- tetragonal scheelite BiVO4: PBE volume per atom 13.1 Å³/atom [experimental value: BiVO4 (Pbcn): volume = 13.51 Å³/atom (diffraction)]
- CsCl-type HfCo: r²SCAN volume per atom 15.9 Å³/atom [experimental value: volume = 15.84 Å³/atom (diffraction)]
- SrSn2Se4 (Fdd2): PBE0 (remark: it relaxed far from the starting structure) volume per atom 31.4 Å³/atom [experimental value: volume = 28.99 Å³/atom (293 K, diffraction)]
- La3Si2 (P4/mbm): MACE-MPA-0 (a learned potential that was trained on PBE), at its own relaxed structure and not DFT's volume per atom 27.8 Å³/atom
- In2BP3O12 (P63/m): revPBE volume per atom 13.5 Å³/atom [experimental value: volume = 12.42 Å³/atom (293 K, diffraction)]
- rock-salt ThN (Fm-3m): revTPSS volume per atom 17.1 Å³/atom [experimental value: volume = 17.07 Å³/atom (diffraction)]
- Ba5Ta4O15 (P-3m1): r2SCAN+rVV10 volume per atom 14.2 Å³/atom [experimental value: volume = 14.29 Å³/atom (298 K, diffraction)]
- Cd12Ge17B8O58 (P-4): LAK volume per atom 11.4 Å³/atom [experimental value: volume = 11.02 Å³/atom (293 K, diffraction)]
- CsMnBr3 (P63/mmc): B3LYP volume per atom 37.1 Å³/atom [experimental value: volume = 32.76 Å³/atom (diffraction)]
- zinc-blende ZnSe: AM05 volume per atom 22.6 Å³/atom [experimental value: volume = 22.76 Å³/atom (diffraction)]
- Ba2Cu3O4Cl2 (I4/mmm): vdW-DF2 volume per atom 21.1 Å³/atom [experimental value: volume = 19.10 Å³/atom (diffraction)]
- dhcp La (P63/mmc): revPBE+D3 volume per atom 33.6 Å³/atom [experimental value: volume = 37.42 Å³/atom (diffraction)]
- CuSO4 (Pnma): r2SCAN+D3 volume per atom 11.2 Å³/atom [experimental value: volume = 11.30 Å³/atom (diffraction)]
- CdSc2S4 thiospinel: r2SCANh volume per atom 22.3 Å³/atom
- orthorhombic GeS2 (Fdd2): optB88-vdW volume per atom 25.8 Å³/atom [experimental value: volume = 24.82 Å³/atom (diffraction)]
- MgCr2O4 (Cmcm): SCAN volume per atom 9.3 Å³/atom [experimental value: MgCr2O4 (Fd-3m): volume = 10.33 Å³/atom (diffraction)]